- Y2C (space group R-3m), biaxial ε∥ = +3%, (0001) plane: LDA average volume per atom 22.6 A^3/atom; vs experiment: unstrained Y2C (R-3m): volume 22.71 Å³/atom (diffraction)
- CuMo (space group P4/mmm): PET-MAD-S 1.6 (machine-learned potential) average volume per atom 13.7 A^3/atom
- SiGe (space group Imm2): LDA average volume per atom 21.9 A^3/atom
- ε-Ti2N: GFN1-xTB (tight binding) average volume per atom 12.3 A^3/atom; vs experiment: volume 12.37 Å³/atom (diffraction)
- PtK2Br4 (space group P4/mmm), biaxial ε∥ = +2%, (001) plane: LAK average volume per atom 34.5 A^3/atom
- β-brass (CuZn): r²SCAN average volume per atom 12.4 A^3/atom; vs experiment: volume 12.77 Å³/atom (diffraction)
- RhPtAgAl3 (space group P4mm): PET-OMat-S (machine-learned potential) average volume per atom 15.0 A^3/atom
- In (space group I4/mmm): PBEsol average volume per atom 25.5 A^3/atom; vs experiment: volume 26.14 Å³/atom (diffraction)
- PbSnS2 (space group R-3m): LDA average volume per atom 24.4 A^3/atom
- AlGaScN3 (space group P3m1): PBEsol average volume per atom 9.7 A^3/atom
- AlScN2 (space group R-3m), biaxial ε∥ = -0.8%, (0001) plane: PBEsol average volume per atom 9.6 A^3/atom
- NbSiC (space group P4/nmm): PBEsol average volume per atom 11.8 A^3/atom
- wurtzite CdS (space group P63mc): vdW-DF-cx average volume per atom 25.1 A^3/atom; vs experiment: volume 25.12 Å³/atom (diffraction)
- zinc-blende AlP (space group F-43m): PBEsol average volume per atom 20.4 A^3/atom
- Al2ScN3 (space group P3m1): PBEsol average volume per atom 11.7 A^3/atom
- purple plague (AuAl2) (space group Fm-3m): PBE average volume per atom 18.6 A^3/atom; vs experiment: volume 18.00 Å³/atom (diffraction)
- Ga2AlPAs2 (space group I-4m2): PET-OMat-S (machine-learned potential) average volume per atom 22.7 A^3/atom
- half-Heusler MgNiSb (space group F-43m): LDA average volume per atom 17.4 A^3/atom
- C15 Ir2Sr: LDA average volume per atom 18.2 A^3/atom
- hexagonal WC (space group P-6m2), biaxial ε∥ = +0.75%, (10-10) plane: r²SCAN average volume per atom 10.5 A^3/atom; vs experiment: unstrained WC (P-6m2): volume 10.32 Å³/atom (diffraction)
- K2MgF4 (space group I4/mmm): PBE average volume per atom 15.5 A^3/atom
- L10 CuAu (space group P4/mmm): PBEsol average volume per atom 14.2 A^3/atom; vs experiment: volume 14.39 Å³/atom (diffraction)
- GeO2 (space group I41/amd): LDA average volume per atom 10.1 A^3/atom; vs experiment: GeO2 (P42/mnm): volume 9.26 Å³/atom (diffraction)
- GaSrGeH (space group P3m1), biaxial ε∥ = +0.5%, (0001) plane: WC average volume per atom 18.9 A^3/atom
- SnIn3 (space group I4/mmm): PBE+D3(BJ) average volume per atom 26.7 A^3/atom
- SnGe4Pb (space group I-4m2): PBEsol average volume per atom 27.5 A^3/atom
- CdHgS2 (space group Cm): PBEsol average volume per atom 25.2 A^3/atom
- rock-salt NbC (space group Fm-3m), at 3 GPa: MEAM (force field) average volume per atom 11.8 A^3/atom; vs experiment: NbC (Fm-3m) at ambient pressure: volume 11.16 Å³/atom (diffraction)
- antifluorite K2Se: PBE average volume per atom 38.8 A^3/atom; vs experiment: volume 37.69 Å³/atom (diffraction)
- Al2PSb (space group P-4m2), [100] axis strained uniaxially by -1%: PBE+D3(BJ) average volume per atom 24.2 A^3/atom
- AlWC2 (space group P3m1): optB88-vdW average volume per atom 12.7 A^3/atom
- 2H-SiC, initially wurtzite: PBEsol average volume per atom 10.4 A^3/atom; vs experiment: volume 10.34 Å³/atom (diffraction)